Computed values

compound & space group & theory & compression modulus [GPa] & experiment \\
\hline
Fe$_{3}$GaO$_{6}$ & Pna2$_{1}$ & r2SCAN+U & 190 & - \\
Mg$_{3}$VO$_{4}$ & P4/mmm & r2SCAN+U & 172 & - \\
Sr$_{2}$SeI$_{2}$ & R$\bar{3}$m & r2SCAN+rVV10 & 19 & - \\
V2Mn2C & P4/nmm & r2SCAN & 122 & - \\
Ru$_{4}$Si$_{3}$ & Pnma & r2SCAN & 254 & - \\
V$_{14}$Mo$_{31}$N$_{48}$ & P$\bar{3}$1m & r2SCAN & 348 & - \\
LiCrO$_{3}$ & R3c & r2SCAN & 93 & - \\
RbSiB$_{3}$ & R$\bar{3}$m & r2SCAN & 83 & - \\
Li3Ba2SrBi3 & P63/mcm & r2SCAN+rVV10 & 31 & - \\
MgGeSb$_{2}$ & I$\bar{4}$2d & r2SCAN+rVV10 & 46 & - \\
barium titanium trisulfide (BaTiS$_{3}$) & Pna2$_{1}$ & r2SCAN+rVV10 & 53 & BaTiS3 (P63/mmc): bulk modulus 55.4 GPa (powder, synchrotron XRD in a diamond anvil cell) \\
ScTiOsO$_{6}$ & P312 & r2SCAN+U & 188 & - \\
GaRuO$_{4}$ & I4$_{1}$md & r2SCAN & 228 & - \\
W3OsC4 & P-6m2 & r2SCAN & 408 & - \\
defect chalcopyrite ZnGa2Se4 & I-4 & r2SCAN+rVV10 & 48 & ZnGa2Se4 (defect stannite, I-42m): bulk modulus 47 GPa (powder, 300 K, high-pressure X-ray diffraction) \\
Ba9B60O20 & C2 & r2SCAN & 151 & - \\